Computed values

InAlCO (P3m1, no. 156), +2.4% biaxial strain parallel to (0001)
functional: PBEsol
volume: 14.0 Å³ per atom

Ti2TaNi2PdGe3 (Amm2, no. 38), +1.5% biaxial strain parallel to (001)
functional: rSCAN
remark: doubtful: the average over energy may be far from the value at the Fermi level itself, and can even change the other way
density of states within about 0.2 eV of the Fermi level: 0.478 states/eV per atom

Cu2TlSe2 (I4/mmm, no. 139), +1.5% [100] uniaxial strain
functional: r²SCAN
volume: 21.4 Å³ per atom

AgSbS2 (R-3, no. 148)
functional: PBEsol
density: 5.614 g/cm³
mean distance to the nearest neighbour: 2.487 Å
lattice constant a: 14.15 Å
lattice constant c: 9.018 Å
mean distance from the Sb site to its 3 nearest neighbours: 2.497 Å
expt.: AgSbS2 (miargyrite, C2/c): density = 5.26 g/cm³

Hf5Zr3N8 (Cm, no. 8), -1% [010] uniaxial strain
functional: PBEsol
remark: doubtful
energy relative to the unstrained cell: 1.396 meV/atom

GeBi3SbS7 (P3m1, no. 156), -3% (0001) biaxial strain, out-of-plane dimension fixed
functional: LDA
energy relative to the unstrained cell: 20.74 meV/atom
mean in-plane stress, positive in tension: -5.082 GPa

Sn3GeO4 (Cm)
functional: PBE0@PBE
theoretical band gap: 2.81 eV

BaCaOSe (P4/mmm, no. 123), external pressure of 4.5 GPa
functional: HSE06@PBE
theoretical band gap: 3.10 eV

Cd2CaN2 (I4/mmm, no. 139)
functional: MACE-MPA-0 (machine-learned potential)
remark: without LO-TO splitting
highest zone-center phonon: 446 cm⁻¹

Co6AsP (C2)
functional: PET-OMat-S (machine-learned potential)
volume: 11.3 Å³ per atom

Sc2AlGaN4 (P-1, no. 2), P-1 configuration, 80% heteroatomic pairs
functional: AM05
electron effective mass: 0.38 electron masses

C (Fd-3m, no. 227), -1.5% (001) biaxial strain, out-of-plane dimension fixed
functional: PBE
remark: without LO-TO splitting
highest zone-center phonon: 1333 cm⁻¹
expt.: unstrained C (diamond, Fd-3m): highest zone-centre phonon = 1332.3 cm⁻¹ (Raman)

FeSi-type RuSi (P213)
functional: PET-OMAD-S (machine-learned potential)
shear modulus (Hill average): 90.72 GPa
Young's modulus (Hill average): 236.9 GPa
elastic constant C11: 285.0 GPa
elastic constant C12: 162.4 GPa
elastic constant C44: 118.0 GPa

HgZn3Se2Te2 (P3m1, no. 156), +1.5% biaxial strain parallel to (0001)
functional: PBE
lattice constant a: 4.346 Å
lattice constant c: 14.09 Å
density: 5.838 g/cm³
mean distance to the nearest neighbour: 2.608 Å
shortest distance from Te to its first shell of neighbours: 2.667 Å
longest distance from Te to its first shell of neighbours: 2.811 Å

CuTi (Cmcm)
functional: PBEsol
density: 6.707 g/cm³
mean distance to the nearest neighbour: 2.556 Å
lattice constant a: 2.556 Å
lattice constant b: 10.14 Å
lattice constant c: 4.259 Å
mean distance from the Ti site to its 13 nearest neighbours: 2.772 Å
expt.: CuTi (amorphous): density = 6.25 g/cm³

TaWC2 (P4/mmm), +1.5% biaxial strain in the (001) plane
functional: r²SCAN
remark: doubtful
energy relative to the unstrained cell: 12.97 meV/atom

rhombohedral Sb (R-3m)
functional: PET-OMat-S (machine-learned potential)
bulk modulus: 39 GPa
expt.: bulk modulus = 42 GPa (trigonal)

HfZrSi2O8 (I-4m2, no. 119), +0.8% biaxial strain parallel to (001)
functional: PBE0@PBE
theoretical band gap: 7.52 eV

8H-SiC, +0.5% [1-100] uniaxial strain
functional: GLLB-SC
theoretical smallest direct gap: 4.083 eV
expt.: unstrained SiC (cubic, F-43m): smallest direct gap = 6.0 eV (300 K)

CoFe2O4 (Fd-3m), at 5 GPa
functional: optB86b-vdW
density of states within about 0.4 eV of the Fermi level: 0.787 states/eV per atom
spin polarisation near the Fermi level: -88.75 %
largest spin moment on one atom: 2.226 μB

TaTiPd2Si4 (Pm, no. 6)
functional: PBE
volume: 15.3 Å³ per atom

Mo (Im-3m)
functional: PBEsol
volume: 15.3 Å³ per atom
expt.: volume = 15.57 Å³/atom (diffraction)

Al2PAs (P-4m2, no. 115)
functional: PBEsol
lattice constant a: 3.943 Å
lattice constant c: 5.572 Å
density: 3.065 g/cm³
mean distance to the nearest neighbour: 2.400 Å

MgZn6O7 (Imm2)
functional: PBE
lattice constant a: 3.276 Å
lattice constant b: 22.89 Å
lattice constant c: 4.614 Å
density: 5.073 g/cm³
mean distance to the nearest neighbour: 1.998 Å
shortest distance from Mg to its first shell of neighbours: 1.980 Å

Ga4TeSe3 (P-3m1), P-3m1 order with 17% unlike pairs
functional: r2SCAN+D3(BJ)
electron effective mass: 0.15 electron masses

fcc Cu
functional: LDA
density of states within about 0.2 eV of the Fermi level: 0.289 states/eV per atom
mean Fermi velocity: 11.09 10⁵ m/s
shear modulus (Hill average): 64.19 GPa
Young's modulus (Hill average): 173.0 GPa
elastic constant C11: 233.1 GPa
elastic constant C12: 166.9 GPa
expt.: shear modulus = 44 GPa (approximate value), Young's modulus = 130 GPa (soft), C11 = 168.4 GPa (single crystal, 300 K, adiabatic), C12 = 121 GPa (single crystal, 300 K)

Mn4Ir7P6 (I4/mmm, no. 139)
functional: PBE
lattice constant a: 7.865 Å
lattice constant c: 7.888 Å

InSe, nanosheet
functional: r²SCAN
ionization energy: 6.22 eV

TaNbP2 (Pmm2, no. 25)
functional: MACE-MPA-0 (machine-learned potential)
volume: 15.5 Å³ per atom

Ti2HfCN2 (P3m1, no. 156)
functional: SCAN
remark: doubtful: it includes the strain energy of another functional's geometry
formation energy: -1.67 eV per atom

NaHg3 (Pm-3m, no. 221), fixed NaPb3 cell
functional: PBEsol
Poisson's ratio (Hill average): 0.291
longitudinal speed of sound in a polycrystal: 1.110 km/s
transverse speed of sound in a polycrystal: 0.603 km/s
elastic Debye temperature: 65.52 K

CaVSi2 (Pnma, no. 62)
functional: PBE
volume: 18.3 Å³ per atom